[DFT-PBEsol] Pt7Ni (space group P2/m): mean density of states in a window of roughly ±0.2 eV centred on EF = 1.696 states/eV per atom, DOS spin polarization near EF = -20.78 %, maximum local spin moment = 0.761 μB
[DFT-PBE] WZ InP: theoretical density = 4.581 g/cc, mean nearest-neighbor separation = 2.577 Å, unit-cell parameter a = 4.206 Å, lattice parameter c = 6.900 Å, average distance from the P site to its 4 nearest neighbors = 2.579 Å; vs observed: InP (P63mc): a = 4.142, c = 6.801 Å (nanostructure, X-ray diffraction); InP (zincblende, F-43m): density 4.8 g/cm³
[DFT-r2SCAN] LaRhGe3 (space group I4mm), -2.4% biaxial strain in the (110) plane: calculated VBM–CBM gap = 0.00 eV; vs observed: unstrained LaRhGe3 (I4mm): band gap 0 eV (a metal, no gap)
[WC] tetragonal perovskite KNbO3, -0.75% uniaxial strain along [110]: V/N = 12.8 Å³ per atom; vs observed: unstrained KNbO3 (P4mm): volume 12.98 Å³/atom (diffraction)
[DFT-r2SCAN] Ce2GaSb4As (space group I4mm), -3.6% biaxial strain in the (001) plane: unit-cell parameter a = 4.271 Å, lattice parameter c = 21.23 Å, theoretical density = 7.820 g/cc, mean nearest-neighbor separation = 3.025 Å, min. As–1NN distance = 3.023 Å, longest As bond length in the first coordination shell = 3.523 Å
[PET-OMat-S (machine-learned potential)] Au2Ni3Sn2 (space group C2/m), -1.5% uniaxial strain along [001]: E_strain = 1.284 meV/atom, uniaxial stress σ (positive in tension) = -1.647 GPa
[DFT-PBEsol] FeAlO3 (space group R32): wavenumber of the lowest-lying optical phonon at the Brillouin zone centre (negative if imaginary) = 208.5 cm-1
[MS2] ZrWTaC3 (space group P3m1): mean density of states in a window of roughly ±0.2 eV centred on EF = 0.334 states/eV per atom
[DFT-PBE] ordered Sc0.5Ga0.5N (space group R-3m): V/N = 10.6 Å³ per atom
[DFT-PBE] Sr3MgPtO6 (space group R-3c), -2.4% uniaxial strain along [1-100]: V/N = 13.8 Å³ per atom; vs observed: unstrained Sr3MgPtO6 (R-3c): volume 13.56 Å³/atom (293 K, diffraction)
[LAK] Ni3In2Sb2 (space group C2/m), +1.5% biaxial strain in the (001) plane: mean density of states in a window of roughly ±0.2 eV centred on EF = 0.358 states/eV per atom
[DFT-PBEsol] HfN (space group P63/mmc), +3% biaxial strain in the (0001) plane: V/N = 12.0 Å³ per atom; vs observed: unstrained HfN (Fm-3m): volume 11.53 Å³/atom (diffraction)